Q: What does PBEsol give for a Mo substitutional on Ti (Mo_Ti) in Ti2CN (space group #166) (1 in 14)?
A: The density of states within about 0.4 eV of the Fermi level is 0.310 states/eV per atom.

Q: What does revPBE give for Fe4TeSeO12 (space group Cmmm)?
A: The net moment is 0.3 μB/atom.

Q: What does r²SCAN give for CoTiO3 (space group R-3)?
A: The largest spin moment on one atom is 2.530 μB.
As measured, CoTiO3 (R-3) has an ordered moment of 3.08 μB (ilmenite, for Co, 1.5 K, neutron powder diffraction).

Q: What does PBEsol give for a Ga substitutional on Sn (Ga_Sn) (site 2 of 2) in NaBiSn2O6 (space group #146) (1 in 6)?
A: The net spin moment of the cell is 0.907 μB and the largest spin moment on one atom is 0.160 μB.

Task: estimate the PBE+D3(BJ) result for a two-dimensional structure of HfS2 (space group #194) (1 layer).
Answer: electron affinity 5.8 eV

Q: What does PBEsol give for the (001) surface of TaSi2 (space group #139) (4.1 Å film)?
A: The calculated band gap is 0.0 eV.
Experimentally, bulk TaSi2 (P6222) has a band gap of 0 eV (a metal, no gap).

Task: estimate the r²SCAN result for a neutral N vacancy (V_N) (next to 6 In) in ordered Sc0.5In0.5N (space group #166) (32-atom cell, from the pure elements) (remark: doubtful).
Answer: defect formation energy 2.1 eV

Q: What does revPBE give for the (100) surface of InAl2As3 (space group #119) (4.1 Å film)?
A: The ionization energy is 5.1 eV.

Q: What does r2SCAN+D4 give for the (11-20) surface of ordered In0.6Al0.4P0.6As0.4 (space group #160) (6.1 Å film) (remark: doubtful: it includes the strain energy of another functional's geometry)?
A: The surface energy is 0.8 J/m2.

Task: estimate the HSE06@PBE result for the (10-10) surface of cinnabar CdTe (5.2 Å film).
Answer: calculated band gap 1.3 eV
When bulk CdTe (phase not stated) is measured, the band gap is 1.44 eV (298 K, one of two polymorphs).

Q: What does PBEsol give for the (010) surface of Na2Ag3Cl5 (space group #12) (7.9 Å film)?
A: The ionization energy is 5.3 eV.

Q: What does PBE give for the (001) surface of c-Si (15.0 Å film, hydrogen-capped)?
A: The distance between the film's outermost nuclei other than H is 13.62 Å and the shortest distance between two atoms other than H is 2.356 Å.

Q: What does PBEsol give for the (001) surface of bcc Fe (space group #229) (12.6 Å film)?
A: The work function is 4.0 eV.
Experiment gives it a work function of 4.4 eV ((001) face, approximate value).

Q: What does LDA give for a neutral N vacancy (V_N) (next to 1 Si) in Zr3Si3N8 (space group #146) (28-atom cell)?
A: The net spin moment of the cell is 1 μB and the largest spin moment on one atom is 0.366 μB.

Task: estimate the PBE result for a neutral In vacancy in In2GaAs3 (space group I-4m2) (30-atom cell, from the pure elements) (remark: doubtful: it includes the strain energy of another functional's geometry).
Answer: defect formation energy 2.4 eV

Q: What does PBE+D3(BJ) give for a two-dimensional structure of CuSe (space group #129) (2 layers)?
A: The work function is 5.5 eV.